DFT results

Crystal	Symmetry	Case	Theory	Remark	Result	observed
Si8CGe7	Cm	-	HISS	-	calculated maximum gap around the Fermi energy 0.422 eV; calculated HOMO-LUMO energy gap ΔE_HL 0.422 eV	-
TaFe4In	F-43m, no. 216	neutral V_In defect, 24-atom cell	PBEsol	-	N(E) within ~0.4 eV of E_F 0.862 states/eV per atom; spin polarization near the Fermi level -1.40 %; total magnetization of the cell 24.06 μ_B; largest atomic spin magnetic moment 1.868 μ_B	-
CoAl3	P-3m1	(11-20) surface, 8.4 Å film	SevenNet-l3i5 (machine-learned potential)	-	E_surf 1.34 J/m2	-
Ge3Si2C	I-4m2	(100) surface, 5.5 Å film, hydrogen-capped	LDA	doubtful: it includes the strain energy of another functional's geometry	surface formation energy with respect to the bulk and H2 molecules -0.212 J/m2	-
MgIn8Bi6	R-3, no. 148	Pb_Bi defect, 1 in 12	PBEsol	-	ΔE_sub 0.17 eV	-
Sc2Rh4Pt2B	I4/mmm	neutral Pt vacancy, 36-atom cell, from the pure elements	HSE06	doubtful: it includes the strain energy of another functional's geometry	E_f 2.92 eV	-
stibnite Sb2S3	-	Se_Sb defect (5-fold site), 1 in 16	HSE06	-	calculated maximum gap around the Fermi energy 0.600 eV; calculated HOMO-LUMO energy gap ΔE_HL 0.000 eV	undoped Sb2S3 (orthorhombic, Pnma): band gap = 1.7 eV (300 K)
Hf4BN2	Cmcm, no. 63	P_N defect, 1 in 12	PBEsol	-	N(E) within ~0.4 eV of E_F 0.391 states/eV per atom	-
Cr5Te4Se4	C2/m	I substituting for Te, 1 in 8	optB88-vdW	-	N(E) within ~0.4 eV of E_F 0.347 states/eV per atom; spin polarization near the Fermi level 79.80 %; total magnetization of the cell 29.1 μ_B; largest atomic spin magnetic moment 3.223 μ_B	-
FeSi4As3P	P1	-	HSE12	-	calculated bandgap 1.90 eV	-
HfAuAg	P4/nmm, no. 129	Ga_Au defect, 1 in 8	r²SCAN+rVV10	-	N(E) within ~0.4 eV of E_F 0.386 states/eV per atom	-
Ni3Au3Te8	R-3m, no. 166	Cu_Au defect (6-fold site), 1 in 6	r²SCAN+SOC	doubtful: it includes the strain energy of another functional's geometry	ΔE_sub -0.09 eV	-
Bi8Se3	C2/m	Br substituting for Se (6-fold site), 1 in 9	HSE06+D3(BJ)	-	calculated maximum gap around the Fermi energy 0.212 eV; calculated HOMO-LUMO energy gap ΔE_HL 0.000 eV	-
Ir2Rh7(11-20) surface	P-31m, no. 162	9.3 Å film	HSE06	-	N(E) within ~0.2 eV of E_F 0.801 states/eV per atom	-
Pb3CdSSe3	-	neutral Se_S defect in a sheet, 32-atom cell	r2SCAN	doubtful	ionization potential 4.69 eV	-
Ca2CoMoO6	I4/m, no. 87	-	MS-PBEl	-	N(E) within ~0.4 eV of E_F 0.118 states/eV per atom; spin polarization near the Fermi level 90.65 %; largest atomic spin magnetic moment 0.918 μ_B	-
V2IrCoGe2	Pm	W substituting for V (site 2 of 8), 1 in 16	optB88-vdW	doubtful: it includes the strain energy of another functional's geometry	ΔE_sub 1.22 eV	-
ordered Cd0.75Hg0.25S(1 1 0) surface	Pmn2_1, no. 31	10.8 Å film	HSEsol	-	electron affinity (EA) 4.28 eV	-
PtAu3In2	C2/m, no. 12	neutral V_In defect (6-fold site), 36-atom cell, from the pure elements	PBEsol	-	E_f 1.65 eV	-
FeCr2Se4	C2/m	(110) surface, 17.0 Å film	r2SCAN	-	N(E) within ~0.2 eV of E_F 0.398 states/eV per atom; spin polarization near the Fermi level 20.16 %; largest atomic spin magnetic moment 3.272 μ_B	-
Y2LuScS6	C2/m, no. 12	-	AM05	doubtful: it includes the strain energy of another functional's geometry	formation energy per atom -2.09 eV/atom	-
Ti3CrN4	R-3m	neutral Ti vacancy (site 2 of 2), 32-atom cell, from the pure elements	SevenNet-0 (machine-learned potential)	-	E_f 3.49 eV	-
Zn12SiGe5O24	P1, no. 1	-	r2SCAN	-	V/N 13.1 Å³ per atom	-
Z-phase TaCrN	P4/nmm	-	r2SCAN	-	N(E) within ~0.2 eV of E_F 0.338 states/eV per atom	-
Cs2Bi2O5	P1, no. 1	N_O defect (site 5 of 5), 5% N	PBEsol	-	largest atomic spin magnetic moment 0.272 μ_B	-
In6N2P3As	Cm, no. 8	neutral V_P defect (site 1 of 2), 36-atom cell	r2SCAN	-	mean outward displacement of first-shell atoms from the defect site -0.195 Å; largest displacement of a host atom 0.451 Å	-
TlCdBr3	Pnma	(001) surface, 22.8 Å film	HSE06	-	electron affinity (EA) 3.13 eV	-
TiO2	P6222	-	LDA	-	V/N 19.2 Å³ per atom	TiO2 (P42/mnm): volume = 10.39 Å³/atom (diffraction)
SrPt4Ga2	P42/mnm	neutral Sr vacancy, 28-atom cell, from the pure elements	r2SCAN	-	E_f 3.06 eV	-
YNb2Fe2	I4/mmm, no. 139	neutral Nb_Fe defect, 25-atom cell	PBEsol	-	N(E) within ~0.4 eV of E_F 0.832 states/eV per atom	-
Ca3Au2Zn2Sb4	P-3m1, no. 164	Ba_Ca defect (12-fold site), 1 in 9	PET-OMat-S (machine-learned potential)	-	ΔE_sub -0.24 eV	-
Pt2B	Fddd	-	r²SCAN+SOC	doubtful: it includes the strain energy of another functional's geometry	formation energy per atom -0.23 eV/atom	-